Computed values

HfSF [P213]
functional: DFT-r2SCAN
atomic volume: 16.4 Å³ per atom

Y2Fe3Co [R-3m]
functional: DFT-r2SCAN
atomic volume: 16.4 Å³ per atom

Li3MgNiO2F3 [I4mm]
functional: DFT-r2SCAN
atomic volume: 8.6 Å³ per atom

GaS [P-3m1]
functional: DFT-r2SCAN
atomic volume: 22.7 Å³ per atom
expt.: GaS (P63/mmc): volume = 21.57 Å³/atom (diffraction)

monoclinic Sr₂Al₂TaNbO₁₀ [P2/c]
functional: DFT-r2SCAN
atomic volume: 13.3 Å³ per atom

half-Heusler TaIrGe
functional: DFT-HSE06
atomic volume: 17.7 Å³ per atom

Sc3HfN4 [I4/mmm]
functional: DFT-r2SCAN
atomic volume: 11.4 Å³ per atom

Mo2AlSi3 [P3112]
functional: DFT-r2SCAN
atomic volume: 13.7 Å³ per atom